When Bi2 In1 O12 Sc1 Sr4 [P-1] is calculated with HSE, the calculated band gap is 2.95 eV.
We ran a hybrid's calculation of manganese's light (HSE06 ΔSCF on r²SCAN+U's structure, scaled to measurement) on Zn5SbO7F [P213] (ion: Mn2+) and found that its energy of Mn²⁺'s emission is 2.45 eV.
We ran r²SCAN+D4 on TaTe2 [Pnma] and found that its mean surface energy of the equilibrium shape is 0.37 J/m², its share of the equilibrium shape on its main form of face is 45 %, its flatness of the equilibrium shape is 2.04, its elongation of the equilibrium shape is 1.13, its sphericity of the equilibrium shape is 0.83 and its formation energy of a 5 nm particle is -0.319 eV per atom.
We ran r²SCAN on Ag3 O12 Sc2 V3 [Ia-3d] and found that its bulk modulus is 94 GPa.
We ran r²SCAN on Mg(BF4)2 [I4/m] and found that its density is 2.03 g/cm³, its energy above competing phases is 10 meV/atom and its cohesive energy is 5.20 eV/atom.
When Hf3 Mg3 N5 O3 Sc2 [P4/mmm] is calculated with r²SCAN, the magnetic moment is 0.00 μB per atom.
We ran r²SCAN+D4 on Br4 Nb3 Te2 [P-1] and found that its shear modulus is 17 GPa and its Young's modulus is 42 GPa.
We ran r²SCAN on Co5 Ge1 [C2/m] and found that its shear modulus is 72 GPa and its Young's modulus is 191 GPa.
We ran GGA-PBEsol on Ga2 Si1 Te1 [P-4m2] and found that its density is 4.81 g/cm³ and its energy above competing phases is 53 meV/atom.
When wurtzite BeSe is calculated with HSE, the formation energy is -0.93 eV per atom.
We ran HSE on Al4 K1 N3 O2 [P-4m2] and found that its calculated band gap is 5.15 eV.
We ran r²SCAN on Al1 Ge1 Se3 Si1 Zr3 [P-4m2] and found that its volume is 19.1 Å³ per atom.
When La17ScZn18Si18 [P-62m] is calculated with r²SCAN, the shear modulus is 61 GPa and the Young's modulus is 146 GPa.
When Ir4 Mg1 Ni1 Zn2 [Pmn21] is calculated with r²SCAN, the bulk modulus is 229 GPa.
We ran the study of a defect (r²SCAN+rVV10, against HSE06's band edges) on an interstitial H atom in Be4 Se3 Te1 [Pmm2] and found that its defect's formation energy in mid-gap, under the growth that favours it is 2.03 eV.
When Wadsley–Roth Nb9VO25 is calculated with HSE, the calculated least direct gap is 3.72 eV.
When As15 Ba7 Cs1 Ge1 Ni9 Ru3 Zn4 [Pmm2] is calculated with r²SCAN, the shear modulus is 30 GPa and the Young's modulus is 78 GPa.
We ran HSE on As1 Ge2 O12 Rb1 Sr2 Y2 [I41/acd] and found that its volume is 14.6 Å³ per atom.
We ran r²SCAN on Cu1 Ni1 Sb2 (010) [Pnnm] (spin-restricted) and found that its surface energy is 0.60 J/m².
We ran r²SCAN+U on Ir1 Ni1 O6 Sr2 [Pmn21] and found that its formation energy is -1.98 eV per atom.
When Ac1 O4 V1 [Pna21] is calculated with r²SCAN, the formation energy is -3.30 eV per atom.
We ran r²SCAN+D4 on Pt2Bi3Br2 [R-3m] and found that its bulk modulus is 33 GPa.
When the (10-17) surface of Th2GeTe [R-3m] is calculated with GGA-PBEsol, the work function is 3.56 eV.
We ran rev-vdW-DF2 on emplectite (BiCuS2) and found that its density is 6.35 g/cm³ and its energy above competing phases is 0 meV/atom. As measured, BiCuS2 (Pnma) has a density of 6.38 g/cm³ (emplectite, 298 K).
When Ge12 O48 Pb1 Si11 [C2] is calculated with r²SCAN, the magnetic moment is 0.00 μB per atom.
When Al1 C3 Sc3 [Pnma] is calculated with r²SCAN, the density is 3.68 g/cm³, the energy above competing phases is 22 meV/atom and the cohesive energy is 6.10 eV/atom.
When La1 Na3 O6 [P1] is calculated with G₀W₀@r²SCAN (with r²SCAN's spin-orbit coupling added), the calculated least direct gap by G0W0 with spin-orbit coupling is 6.45 eV and the calculated excess of the least direct gap over the band gap by G0W0 with spin-orbit coupling is 0.02 eV.
When TiSb12O20 [I23] is calculated with r²SCAN, the magnetic moment is 0.00 μB per atom.
We ran r²SCAN on Hf2 Nb1 Si2 [P4/mbm] and found that its volume is 17.2 Å³ per atom.
When Cs2Ni5Co2O6(AsO4)2 [P-1] is calculated with r²SCAN+U+rVV10, the density is 5.33 g/cm³ and the energy above competing phases is 19 meV/atom.
When Bi4 Ge1 Te7 [P-3m1] is calculated with r²SCAN+rVV10, the bulk modulus is 32 GPa.
We ran r²SCAN+rVV10 on Ba2 P1 [P63/mmc] and found that its magnetic moment is 0.00 μB per atom.